| compound | symmetry | case | experiment | method | remark | result |
|---|---|---|---|---|---|---|
| Ta2NbP3 | P-6 | - | - | PET-OMat-S (machine-learned potential) | - | GH 36.55 GPa; Hill-averaged Young's modulus 101.7 GPa; stiffness matrix element C11 180.2 GPa; stiffness matrix element C12 153.8 GPa; stiffness matrix element C13 115.9 GPa; stiffness matrix element C33 275.5 GPa |
| ordered PbZr0.5Ti0.5O3 | P4/mmm | - | - | DFT (PBE) | - | harmonic mean of the directional hole effective masses 0.458 m₀ |
| Mg2Zn3O5 | R3m | -0.8% biaxial strain in the (0001) plane | - | DFT (PBE) | - | lattice parameter a 3.243 angstrom; c lattice constant 40.16 angstrom; crystallographic density Dx 4.424 g/cc; average nearest-neighbor distance 1.990 angstrom; shortest bond length from Mg to its first coordination sphere 1.977 angstrom; longest Mg bond length in the first coordination shell 1.994 angstrom |
| BiSbSeTe2 | C2/m | +3% biaxial strain in the (100) plane | - | PBE+D3(BJ) | - | cell volume per atom 31.4 A^3/atom |
| Fe2PtPd | Pmm2 | - | - | EAM (force field) | - | B0 175 GPa |
| RbK2Mn2F7 | I4/mmm | +1% biaxial strain in the (001) plane | - | DFT (PBE) | not the ground state | cell volume per atom 16.9 A^3/atom |
| TiSiO4 | Cmmm | - | - | r2SCAN+rVV10 | doubtful: it includes the strain energy of another functional's geometry | formation enthalpy -3.15 eV per atom |
| Ga2PN | P-4m2 | P-4m2 order | - | DFT (PBEsol) | - | lattice parameter a 3.522 angstrom; c lattice constant 4.953 angstrom; crystallographic density Dx 4.983 g/cc; average nearest-neighbor distance 2.099 angstrom |
| ordered Sn0.25Ge0.625Si0.125 | P3m1 | - | - | SevenNet-l3i5 (machine-learned potential) | - | cell volume per atom 26.0 A^3/atom |
| beta-GaN | - | +2.25% uniaxial strain along [001] | - | GFN1-xTB (tight binding) | - | energy difference ΔE with respect to the unstrained lattice 2.048 meV atom⁻¹; σ (uniaxial, tension positive) 2.276 GPa |
| 2H-SiC | P63mc | - | volume = 10.34 Å³/atom (diffraction) | Tersoff (force field) | - | cell volume per atom 10.1 A^3/atom |
| Hf2NbVO8 | Cmm2 | -2% uniaxial strain along [100] | - | DFT (PBEsol) | doubtful | D(E) averaged from about 0.4 eV below to about 0.4 eV above EF 0.312 states/eV per atom; spin polarization P close to the Fermi level 95.02 % |
| TiO2 | P42/nmc | on the lattice of HfO2 | unstrained TiO2 (phase not stated): refractive index = 2.9 (at 488 nm, 298 K), size of the birefringence = 0.287 (single crystal); unstrained TiO2 (rutile, P42/mnm): electronic permittivity = 7 (single crystal, direction not clearly stated) | DFT (PBEsol) | - | frequency of the lowest Γ-point optical mode (negative values denote imaginary frequencies) -123.8 cm⁻¹; one-third of the trace of the high-frequency dielectric tensor 8.715; zero-frequency electronic refractive index (directional average) 2.952; birefringence (ne − no) -0.582 |
| SbTiNbO6 | P-1 | -1% biaxial strain in the (001) plane | - | DFT (r2SCAN) | doubtful | electron band mass 2.39 m₀ |
| NbGaP | P-62m | - | - | DFT (LDA) | - | computed energy band gap 0.00 eV |
| WZ GaAs | - | - | a = 3.989, c = 6.564 Å (powder); GaAs (phase not stated): density = 5.34 g/cm³ (single crystal, 4 K) | DFT (PBE) | - | crystallographic density Dx 5.067 g/cc; average nearest-neighbor distance 2.485 angstrom; lattice parameter a 4.050 angstrom; c lattice constant 6.675 angstrom; minimum nearest-neighbour distance for Ga 2.485 angstrom |